Simulation summary

At the MS0 level, orthorhombic AgZn5 (Cmmm, no. 65) shows an electronic density of states near the Fermi level (within about 0.2 eV) of 0.277 states/eV per atom.
According to mBEEF, Fe4Pd4Ni (I4/mmm) has an electronic density of states near the Fermi level (within about 0.2 eV) of 0.826 states/eV per atom, a spin polarization P close to the Fermi level of -69.35 % and a max. atomic spin moment m_s of 3.111 μ_B.
At the DFT (r2SCAN) level, tetragonal Ti4AuIn3 (P4/mmm, no. 123) shows an electronic density of states near the Fermi level (within about 0.2 eV) of 0.802 states/eV per atom.
At the DFT (r2SCAN) level, NaRhF6 (R-3) (+0.5% biaxial strain in the (0001) plane) shows an electronic density of states near the Fermi level (within about 0.2 eV) of 0.689 states/eV per atom, a spin polarization P close to the Fermi level of -100 %, a max. atomic spin moment m_s of 1.231 μ_B and a half-trace of the in-plane stress tensor (compression negative) of 0.092 GPa.
At the DFT (LDA) level, tetragonal CaAg6Pb2 (P4/mmm, no. 123) (remark: doubtful: the k-mesh, or the interpolation on it, may be too coarse) shows an electronic density of states near the Fermi level (within about 0.2 eV) of 0.351 states/eV per atom.
At the hybrid DFT (HSE06) level, K2MgCoH6 (P-3m1) (at 2.5 GPa) shows an electronic density of states near the Fermi level (within about 0.2 eV) of 0.230 states/eV per atom.
According to r2SCAN+rVV10, monoclinic HfTiSe2Te2 (Cm, no. 8) has an electronic density of states near the Fermi level (within about 0.2 eV) of 0.220 states/eV per atom.
At the hybrid DFT (HSE06) level, monoclinic MgCuAgZn6 (Cm, no. 8) (biaxially strained by +1.5% in the (010) plane, cell otherwise fixed) shows an electronic density of states near the Fermi level (within about 0.2 eV) of 0.225 states/eV per atom.
According to r2SCAN+rVV10, D022 vanadium trialuminide (I4/mmm, no. 139) has an electronic density of states near the Fermi level (within about 0.2 eV) of 0.213 states/eV per atom and a ⟨v_F⟩ of 2.037 10⁵ m/s.
At the DFT-PBEsol level, tetragonal Mn2Al (I4/mmm, no. 139) (+0.5% (110) biaxial strain) shows an electronic density of states near the Fermi level (within about 0.2 eV) of 0.873 states/eV per atom, a ⟨v_F⟩ of 2.196 10⁵ m/s, a strain energy per atom of 0.765 meV per atom and a half-trace of the in-plane stress tensor (compression negative) of 2.187 GPa.
According to DFT (LDA), alpha-tin monoxide (P4/nmm, no. 129) (uniaxial ε_[110] = +2.4%, ε_⊥ = 0) has an electronic density of states near the Fermi level (within about 0.2 eV) of 0.057 states/eV per atom, a strain energy per atom of 5.432 meV per atom and a uniaxial tensile stress (negative in compression) of 4.369 GPa.
According to DFT (r2SCAN), D022 TaPd3 (uniaxial strain ε = +1.6% along [100]) has an electronic density of states near the Fermi level (within about 0.2 eV) of 0.346 states/eV per atom, a ⟨v_F⟩ of 5.492 10⁵ m/s, a strain energy per atom of 1.883 meV per atom and a uniaxial tensile stress (negative in compression) of 2.468 GPa.
According to WC, cubic Ba2HfFeO6 (Fm-3m, no. 225) has an electronic density of states near the Fermi level (within about 0.2 eV) of 0.401 states/eV per atom, a spin polarization P close to the Fermi level of -99.98 % and a max. atomic spin moment m_s of 1.642 μ_B.
At the r2SCAN+rVV10 level, cubic Cr3Sn (Pm-3n, no. 223) shows an electronic density of states near the Fermi level (within about 0.2 eV) of 0.922 states/eV per atom.
According to r2SCAN-L, rhombohedral Y3C2 (R-3m, no. 166) has an electronic density of states near the Fermi level (within about 0.2 eV) of 0.299 states/eV per atom.
Experiment gives CeIrGe3 (I4mm) an ordered moment of 0.62 μB (for Ce, 1.5 K, powder neutron diffraction). According to MS1, CeIrGe3 (I4mm) has an electronic density of states near the Fermi level (within about 0.2 eV) of 0.388 states/eV per atom, a spin polarization P close to the Fermi level of 25.67 % and a max. atomic spin moment m_s of 0.858 μ_B.
According to N12, monoclinic La2CoSiGe (Cm, no. 8) (uniaxial strain ε = -0.8% along [100]) has an electronic density of states near the Fermi level (within about 0.2 eV) of 0.846 states/eV per atom.
According to DFT-PBEsol, rhombohedral Nb2Fe3Ni (R-3m, no. 166) (FM configuration) has an electronic density of states near the Fermi level (within about 0.2 eV) of 1.007 states/eV per atom, a spin polarization P close to the Fermi level of 23.21 % and a max. atomic spin moment m_s of 1.143 μ_B.
At the TPSS level, hexagonal Ti2InN (P63/mmc, no. 194) (biaxially strained by +3% in the (0001) plane, cell otherwise fixed) shows an electronic density of states near the Fermi level (within about 0.2 eV) of 0.622 states/eV per atom.
According to DFT-PBEsol, tetragonal Sr2Ti2Sb2OF2 (I4/mmm, no. 139) (+2.25% (001) biaxial strain) has an electronic density of states near the Fermi level (within about 0.2 eV) of 0.414 states/eV per atom, a strain energy per atom of 9.133 meV per atom and a half-trace of the in-plane stress tensor (compression negative) of 3.307 GPa.
According to PBEsol+SOC, Ti3NbCo4 (R-3m) has an electronic density of states near the Fermi level (within about 0.2 eV) of 0.998 states/eV per atom, a max. atomic spin moment m_s of 0.330 μ_B and a maximum absolute site-resolved orbital moment m_orb of 0.013 μ_B.
At the LDA (VWN) level, tetragonal Ni5InP (P4/mmm, no. 123) shows an electronic density of states near the Fermi level (within about 0.2 eV) of 0.242 states/eV per atom.
At the DFT (r2SCAN) level, Sr2Pt4AgSb3 (P-4m2) (-3% uniaxial strain along [001]) (remark: doubtful) shows an electronic density of states near the Fermi level (within about 0.2 eV) of 0.351 states/eV per atom.
At the r2SCAN+rVV10 level, tetragonal HfV5Cr2 (I4/mmm, no. 139) shows an electronic density of states near the Fermi level (within about 0.2 eV) of 1.532 states/eV per atom.
At the DFT (r2SCAN) level, tetragonal GdNiP2 (P4/nmm, no. 129) shows an electronic density of states near the Fermi level (within about 0.2 eV) of 0.599 states/eV per atom, a spin polarization P close to the Fermi level of -22.32 % and a max. atomic spin moment m_s of 6.811 μ_B.
According to optB88-vdW, tetragonal Ni5GaP (P4/mmm, no. 123) (at the lattice parameters of Pd5GaP) has an electronic density of states near the Fermi level (within about 0.2 eV) of 0.394 states/eV per atom.
According to DFT-PBEsol, hexagonal V2InN (P63/mmc, no. 194) (at the lattice parameters of Ti2InN) has an electronic density of states near the Fermi level (within about 0.2 eV) of 0.922 states/eV per atom.
At the DFT (r2SCAN) level, hexagonal HgTe (mercury telluride) (P63/mmc, no. 194) (remark: doubtful: it relaxed to a cell whose proportions differ from the given one's by over 8%) shows an electronic density of states near the Fermi level (within about 0.2 eV) of 0.385 states/eV per atom and a ⟨v_F⟩ of 1.915 10⁵ m/s.
According to v2-sregTM, Mn5Ir4 (I4/mmm) (at 3 GPa) (remark: not the ground state; doubtful) has an electronic density of states near the Fermi level (within about 0.2 eV) of 0.676 states/eV per atom, a spin polarization P close to the Fermi level of 36.62 % and a max. atomic spin moment m_s of 2.670 μ_B.
According to hybrid DFT (HSE06), tetragonal Sc2Ir3PdSi4 (P-4m2, no. 115) (at the lattice parameters of La2Ir3PdSi4) has an electronic density of states near the Fermi level (within about 0.2 eV) of 0.387 states/eV per atom.
At the M06-SX level, cubic GaSe (gallium selenide) (F-43m, no. 216) shows an electronic density of states near the Fermi level (within about 0.2 eV) of 0.551 states/eV per atom and a ⟨v_F⟩ of 6.249 10⁵ m/s.
At the DFT (r2SCAN) level, Ti3AuIn2 (P4/mmm) shows an electronic density of states near the Fermi level (within about 0.2 eV) of 0.880 states/eV per atom, a G_H of 59.21 GPa, a Young's modulus (Voigt–Reuss–Hill average) of 152.3 GPa, a c11 of 179.5 GPa, a c12 of 83.48 GPa and a c13 of 93.02 GPa.